Calculated properties

| Crystal | Space group | expt. | Theory | Remark | Result |
|---|---|---|---|---|---|
| V4Ba3O13 | C2/c, monoclinic | - | HSE06+D3 | - | computed E_g^dir 4.78 eV |
| CsCl-type PdLu | Pm-3m, cubic | volume = 19.91 Å³/atom (diffraction) | HSE | - | average volume per atom 20.4 Å^3/atom |
| antifluorite Mg2Sn | Fm-3m | volume = 25.73 Å³/atom (diffraction) | PBE0 | - | average volume per atom 25.8 Å^3/atom |
| molybdenum pentafluoride | C2/m, monoclinic | formation enthalpy = -1387.4 kJ/mol (monoclinic, 298 K) | LDA | - | E_f -2.64 eV/atom |
| rock-salt tantalum monocarbide | Fm-3m, cubic | volume = 11.04 Å³/atom (diffraction) | r²SCAN | - | average volume per atom 11.1 Å^3/atom |
| zinc-blende cadmium telluride | F-43m, cubic | electronic permittivity = 7.2 (zincblende, 300 K) | PBE0 | - | high-frequency dielectric constant 6.96 |
| cubic strontium titanium oxide | - | bulk modulus = 174.1 GPa (perovskite, cubic, 298 K, adiabatic, from single-crystal elastic constants, ultrasonic pulse) | GGA-PBEsol | - | K_0 186 GPa |
| carobbiite (potassium fluoride) | - | C44 = 12.5 GPa (cubic, single crystal, 298 K) | rev-vdW-DF2 | - | single-crystal elastic constant C33 73.6 GPa; single-crystal elastic constant C44 13.0 GPa; single-crystal elastic constant C66 13.0 GPa |
| rock-salt potassium bromide | - | KBr (Fm-3m): highest zone-centre phonon = 115 cm⁻¹ (film, far-infrared transmission) | r²SCAN+rVV10 | without LO-TO splitting | maximum zone-center phonon frequency (no LO-TO splitting) 125 cm⁻¹ |
| diamond-cubic Ge | Fd-3m | longitudinal speed of sound = 5.41 km/s, transverse speed of sound = 3.18 km/s (298 K, quasi-isotropic), Debye temperature = 366 K (cubic, 300 K) | LAK | - | P-wave velocity 4.99 km/s; shear sound velocity 3.04 km/s; T_Debye 345 K |
| Cu3Ba2O4Cl2 | I4/mmm, tetragonal | a = 5.514, c = 13.824 Å (polycrystal, 298 K, XRD Rietveld refinement) | optB88-vdW | - | a-axis lattice constant 5.551 Å; c 13.871 Å |
| α-manganese(II) orthosilicate | - | - | HSEsol | - | single-crystal elastic constant C33 265 GPa; single-crystal elastic constant C44 53.9 GPa; single-crystal elastic constant C66 43.0 GPa |
| Zn2MoO4(TeO3) | P21 | - | HSEsol | - | computed E_g^dir 4.82 eV |
| AlB2-type vanadium diboride | P6/mmm, hexagonal | Young's modulus = 510 GPa | HSE | - | polycrystalline shear modulus G 274 GPa; polycrystalline Young's modulus E 637 GPa; ν_iso 0.162; single-crystal elastic constant C11 759 GPa; single-crystal elastic constant C12 131 GPa; single-crystal elastic constant C13 125 GPa |
| Ag2KSbS3 | P-1, triclinic | - | HSEsol | - | computed bandgap energy 2.52 eV |
| C14 ScFe2 | P63/mmc | - | PBE+D3 | - | spin magnetic moment μ_S on the scandium atom 0.33 μ_B; spin magnetic moment μ_S on the iron atom 1.58 μ_B |